First-principles data

- MgGeAs$_{2}$ [I$\bar{4}$2d], 1.5 GPa: HSE06 calculated energy gap 1.65 eV
- orthorhombic GeSe: LDA calculated energy gap 0.78 eV [measured: band gap = 1.08 eV (indirect)]
- KGeH$_{3}$ [R3m]: QSGW calculated energy gap 3.73 eV
- VTa$_{4}$TiC$_{6}$ [P$\bar{3}$m1]: HSE06 calculated energy gap 0.00 eV
- ScBi$_{2}$SbS$_{6}$ [P1]: PBEsol calculated energy gap 1.42 eV
- SrIrGe$_{3}$ [I4mm]: LDA calculated energy gap 0.00 eV
- HfVTi$_{2}$N$_{4}$ [Pmm2]: r2SCAN+D3(BJ)+SOC calculated energy gap 0.00 eV
- Mg$_{2}$SeTe [P4/mmm], shear strain of +2.25% between the [100] and [001] directions: DD-PBE0 calculated energy gap 1.30 eV
- AgCuAl$_{4}$ [P4/mmm], keeping the AgCuGa$_{4}$ lattice: HSE06 calculated energy gap 0.00 eV
- Cr$_{3}$N [P6$_{3}$22], -3% (0001) biaxial strain: HSE06 calculated energy gap 0.00 eV
- Hf$_{2}$ZrVN$_{4}$ [P$\bar{6}$m2]: r2SCAN calculated energy gap 0.00 eV
- La$_{6}$As$_{3}$P [Cm], under uniaxial strain of +1.5% in the [100] direction, other dimensions fixed: HISS calculated energy gap 0.00 eV
- SiP [P$\bar{3}$m1], +2% equibiaxial strain in (0001), other strain components zero: revM06 calculated energy gap 2.27 eV [measured: unstrained SiP (Cmc21): band gap = 1.71 eV]
- PdAl$_{2}$ [Fm$\bar{3}$m], shear strain of +2.25% between the [110] and [001] directions: HSE12 calculated energy gap 0.00 eV
- LaMgZn$_{2}$Al$_{2}$ [P$\bar{3}$m1]: WC calculated energy gap 0.00 eV
- HfSSe [P3m1], 6 GPa: GW (G0W0 from r2SCAN) calculated energy gap 0.84 eV